Calculated properties

Q: What does r²SCAN give for a nanosheet of W3Se5S?
A: The formation energy is -0.6 eV per atom.

Q: What does PBE give for Cl_{Se} (site 2 of 8) in InGa5Al2Se8 (P3m1) (4.17% Cl) (remark: doubtful: the moment doesn't fit the electron count, so bands are partly filled on this k-mesh)?
A: The M_tot per cell is 0.500 Bohr magnetons and the largest atomic spin magnetic moment is 0.038 Bohr magnetons.

Task: estimate the PBEsol result for a (11-20) slab of MgZn2O3 (P3m1) (4.8 Å film).
Answer: ⟨d_NN⟩ 1.888 Å, height difference between the highest and lowest nuclei in the film 3.288 Å and shortest interatomic distance 1.844 Å

Task: estimate the PBEsol result for a (001) slab of rock salt tin selenide (8.9 Å film).
Answer: EA 3.9 eV
As measured, SnSe (orthorhombic (GeS-type, Pnma)) has an electron affinity of 4.03 eV ((100) face, photoemission plus optical absorption).

Q: What does PBE give for L12 PdPt3?
A: The cell volume per atom is 15 Å3/atom.

Task: estimate the HSEsol result for LuScTa2O8 (C2).
Answer: computed largest E_g near the Fermi energy 5.403 eV and computed E_LUMO − E_HOMO 5.403 eV

Task: estimate the r²SCAN result for F_{O} in rutile-type iridium oxide (1 in 16) (remark: doubtful: it includes the strain energy of another functional's geometry).
Answer: ΔE_sub 0.1 eV

Task: estimate the MACE-MPA-0 (machine-learned potential) result for Y3ScIn2N6 (Pmmm).
Answer: Hill shear modulus 103.2 GPa, VRH-averaged elastic modulus E 253.2 GPa, highest phonon frequency at q = 0 for the cell used in the calculation 539.1 cm-1, alloy formation enthalpy from the Pmmm parent compounds Sc2InN3 and Y2InN3 24.81 meV/atom, ν_H 0.228 and polycrystalline P-wave velocity 6.814 km/s

Q: What does WC give for a (11-20) slab of Ge5SSe2Te2 (R3m) (8.0 Å film)?
A: The EA is 4.2 eV.

Q: What does PBE0@PBE give for a sheet of brucite MgH2O2 (P-3m1) (3 layers)?
A: The computed lowest direct band-gap energy E_dir is 5.675 eV.

Q: What does r2SCAN+D3(BJ)-ATM give for Cl_{S} (next to 2 Cd and 2 Zn) in CdZn2S3 (I-4m2) (1 in 15) (remark: doubtful: it includes the strain energy of another functional's geometry)?
A: The ΔE_sub is 1.5 eV.

Task: estimate the PBE result for the (010) surface of Ta2VC3 (C2/c) (13.9 Å film).
Answer: WF 4.2 eV

Task: estimate the PBEsol result for zinc blende gallium arsenide.
Answer: formation energy -0.3 eV per atom
Measurements on it find a formation enthalpy of -17.7 kcal/mol (298 K).

Q: What does rVV10+U give for a (001)-oriented film of cobalt(II) oxide (CoO) (about 12 Å thick, with Mn for the outermost Co)?
A: The density of electronic states g(E) within roughly 0.2 eV on either side of the Fermi level is 0.577 states/eV per atom, the degree of spin polarisation around E_F is -81.25 % and the largest atomic spin magnetic moment is 4.506 Bohr magnetons.

Task: estimate the PBEsol result for Ge substituting for In in InGaAl2N4 (P-42m) (1 in 4).
Answer: unit-cell parameter a 4.538 Å, c-axis lattice parameter 4.528 Å, mean distance between the dopant and its 4 nearest neighbours 1.897 Å and ΔV_atom/V_atom -1.419 %

Q: What does PBE give for a nanosheet of BiSb3Se3Te3 (remark: doubtful)?
A: The VBM depth below vacuum is 5.0 eV.